Calculated properties

When RuW (space group Pmma, No. 51) is calculated with PET-OMAD-S (machine-learned potential), the volume is 14.5 Å³ per atom. When BiO8SbV2 (space group P2, No. 3) (+3% equibiaxial strain in (100)) is calculated with BEEF-vdW, the volume is 19.0 Å³ per atom. We ran r2SCAN+rVV10 on O9SnSr3Ti2 (space group P-3m1, No. 164) and found that its volume is 12.3 Å³ per atom. When Ga2Ir3Sr (space group P6/mmm, No. 191) is calculated with rev-vdW-DF2, the volume is 17.9 Å³ per atom. We ran r2SCAN+D3(BJ) on MoS2Se6Ti3 (space group Pmm2, No. 25) and found that its volume is 20.9 Å³ per atom. We ran HSE06 on AsTaY (space group I4/mmm, No. 139) (+2.25% equibiaxial strain in (001)) and found that its volume is 20.9 Å³ per atom. When Al2Co2SiSn (space group Imma, No. 74) is calculated with HISS, the volume is 14.8 Å³ per atom. We ran LDA+SOC on GeMgO6Sc2 (space group P-3m1, No. 164) and found that its volume is 11.3 Å³ per atom. We ran PET-MAD-S 1.6 (machine-learned potential) on Au2MgY (space group P63/mmc, No. 194) and found that its volume is 21.3 Å³ per atom. When BeCl4Cu2 (space group I-42m, No. 121) is calculated with r2SCAN, the volume is 20.1 Å³ per atom. When BrCu2I (space group P42cm, No. 101) is calculated with rVV10, the volume is 27.5 Å³ per atom. When GaMgNi (space group I4mm, No. 107) is calculated with LDA, the volume is 13.9 Å³ per atom. When AgMgPdZr (space group F-43m, No. 216) is calculated with optB86b-vdW, the volume is 18.0 Å³ per atom. We ran r2SCAN+rVV10 on Ca3Cl3S2SeTl3 (space group Cm, No. 8) and found that its volume is 28.1 Å³ per atom. When Cd4HgS4Te (space group Imm2) (-1% biaxial strain in the (001) plane) is calculated with PET-OMat-S (machine-learned potential), the volume is 28.0 Å³ per atom. We ran LDA on GeNTi2 (space group R-3m, No. 166) and found that its volume is 12.4 Å³ per atom. We ran r2SCAN on CsGeSbI6 (space group P312) and found that its volume is 50.7 Å³ per atom. We ran vdW-DF-cx on InAl2N3 (space group I-4m2) and found that its volume is 12.1 Å³ per atom. When AlIrLiTa (space group F-43m, No. 216) (+4.5% equibiaxial strain in (001)) is calculated with r2SCAN+D3(BJ), the volume is 14.9 Å³ per atom. When Ti3InN (space group Pm-3m) is calculated with SCAN, the volume is 14.6 Å³ per atom. Experimentally, ZnSnAs2 (I-42d) has a volume of 25.04 Å³/atom (diffraction). We ran PET-MAD-S 1.6 (machine-learned potential) on ZnSnAs2 (space group R3m) and found that its volume is 25.3 Å³ per atom. Experimentally, ScS (Fm-3m) has a volume of 17.23 Å³/atom (diffraction). When rock-salt ScS (space group Fm-3m) is calculated with r2SCAN, the volume is 17.7 Å³ per atom. We ran MACE-MPA-0 (machine-learned potential) on H2HfSe (space group R3m, No. 160) (-1.5% equibiaxial strain in (0001)) and found that its volume is 11.5 Å³ per atom. When Mg5Y (space group Cmmm, No. 65) is calculated with PET-OMAD-S (machine-learned potential), the volume is 23.9 Å³ per atom. As measured, As2Te3 (C2/m) has a volume of 28.45 Å³/atom (diffraction). We ran SevenNet-0+D3(BJ) (machine-learned potential) on α-As2Te3 (space group C2/m, No. 12) and found that its volume is 27.4 Å³ per atom. When MgZnO2 (space group C2/m) is calculated with LDA, the volume is 9.2 Å³ per atom. When BrIN2Zn4 (space group R-3m, No. 166) is calculated with PET-MAD-S 1.6 (machine-learned potential), the volume is 15.5 Å³ per atom. When AuSn2In (space group I-4m2) is calculated with PBEsol, the volume is 23.3 Å³ per atom. When Re2S3Se (space group Pm) is calculated with r2SCAN+D3(BJ), the volume is 18.4 Å³ per atom. We ran SG4 on Sb4GaNAs4 (space group I-4) and found that its volume is 22.8 Å³ per atom. When AuPt7 (space group Fm-3m, No. 225) is calculated with WC, the volume is 15.4 Å³ per atom. When P2ScTa (space group R-3m, No. 166) is calculated with LDA, the volume is 16.3 Å³ per atom.